{"formula": "FeB2", "sg": "P63/mmc, hexagonal", "xc": "DFT-r2SCAN", "volume [Å³/atom]": 7.5, "measured": "FeB2 (P6/mmm): volume = 8.12 Å³/atom (diffraction)"}
{"formula": "CsScS2", "sg": "P63/mmc, hexagonal", "xc": "TM", "volume [Å³/atom]": 25.4}
{"formula": "NaCl-type AlAs", "xc": "DFT-HSE06", "volume [Å³/atom]": 18.1, "measured": "AlAs (F-43m): volume = 22.67 Å³/atom (diffraction)"}
{"formula": "TiIr2Cu", "sg": "P4/mmm, tetragonal", "xc": "WC", "volume [Å³/atom]": 13.6}
{"formula": "Rb2TaNbO6", "sg": "R3m, rhombohedral", "xc": "DFT-PBEsol", "volume [Å³/atom]": 13.2}
{"formula": "WRu3", "sg": "P63/mmc", "xc": "r2SCAN+rVV10", "volume [Å³/atom]": 13.9}
{"formula": "In3AlP2As2", "sg": "Amm2, orthorhombic", "xc": "DFT-HSE06", "volume [Å³/atom]": 25.6}
{"formula": "SrCdZnSi2", "sg": "I-4m2, tetragonal", "xc": "SCAN", "volume [Å³/atom]": 20.6}
{"formula": "V4SeS7", "sg": "R3m", "xc": "vdW-DF2", "volume [Å³/atom]": 20.7}
{"formula": "InFeB2O6", "sg": "R-3, rhombohedral", "case": "ε_[11-20] = -1%, uniaxial", "xc": "DFT-PBEsol", "remark": "not the ground state", "volume [Å³/atom]": 9.7}
{"formula": "Ga2S2Te", "sg": "I41md, tetragonal", "case": "ε_[100] = +3%, uniaxial", "xc": "DFT-r2SCAN", "volume [Å³/atom]": 26.6}
{"formula": "Cd4HgSeTe4", "sg": "I-4, tetragonal", "case": "ε_[110] = +1.2%, uniaxial", "xc": "DFT-PBEsol", "volume [Å³/atom]": 33.0}